Mg5OSe4 [Immm] by MACE-MPA-0 (machine-learned potential) => cell volume per atom 19 Å3/atom
4H-ZnS [P6$_3$mc], uniaxial [11$\bar{2}$0] strain of +2% by r2SCAN meta-GGA => cell volume per atom 20 Å3/atom; vs experimental value: unstrained ZnS (4-layer polytype, P63mc): volume 19.81 Å³/atom (diffraction)
NiAl [Imma] by GAM (remark: doubtful: it relaxed to a cell whose proportions differ from the given one's by over 8%) => cell volume per atom 12 Å3/atom; vs experimental value: NiAl (Pm-3m): volume 11.96 Å³/atom (diffraction)
Cd4SeS3 [Amm2] by GAM => cell volume per atom 29 Å3/atom
BeZnTe$_2$ [P$\bar{4}$m2] by WC => cell volume per atom 25 Å3/atom
Sc2HfCu [P4/mmm] by DFT (PBEsol) => cell volume per atom 19 Å3/atom
Mo3WO12 [P1] by BEEF-vdW => cell volume per atom 14 Å3/atom
AgSn$_4$ [Ccce] by r2SCAN+SOC => cell volume per atom 26 Å3/atom
Ni$_3$Al$_2$Bi [P$\bar{6}$m2] by HSE06 hybrid DFT => cell volume per atom 15 Å3/atom
MgZnCd$_5$Te$_7$ [Cm], under an applied pressure of 2 GPa by r2SCAN meta-GGA => cell volume per atom 33 Å3/atom
Zn$_4$SSe$_2$Te [R3m] by HSE06 hybrid DFT => cell volume per atom 19 Å3/atom
Ta$_2$CoNi$_3$ [R$\bar{3}$m] by HSE06 hybrid DFT => cell volume per atom 13 Å3/atom
GdGaAl$_3$ [I4mm] by HSE06 hybrid DFT => cell volume per atom 20 Å3/atom
NaAg$_2$ScCl$_6$ [R$\bar{3}$] by r2SCAN+D3(BJ)-ATM => cell volume per atom 23 Å3/atom
cinnabar-type HgSe [P3121] by HSEsol => cell volume per atom 26 Å3/atom; vs experimental value: HgSe (F-43m): volume 28.07 Å³/atom (diffraction)
BiSb$_3$Se$_4$Te$_2$ [R3m] by rVV10 => cell volume per atom 30 Å3/atom
MgCdS$_2$ [C2/m] by DFT (PBEsol) => cell volume per atom 24 Å3/atom
YZrZnCd [I4/mmm] by MS-PBEl => cell volume per atom 22 Å3/atom
NbTiMo$_2$Si$_4$ [Pm] by r2SCAN meta-GGA => cell volume per atom 15 Å3/atom
rhombohedral C1 Na1 O3 [R-3c, No. 167] by r2SCAN meta-GGA => cell volume per atom 12 Å3/atom
BaCuGaSi$_2$ [I$\bar{4}$m2] by vdW-DF3-opt1 => cell volume per atom 20 Å3/atom
ScHfV$_2$P$_2$ [I4mm] by DFT (PBEsol) => cell volume per atom 15 Å3/atom
Pd5ZnAs [P4/mmm] by r2SCAN+D3(BJ)-ATM => cell volume per atom 15 Å3/atom
CdPbSSe [R3m] by DFT (PBEsol) => cell volume per atom 31 Å3/atom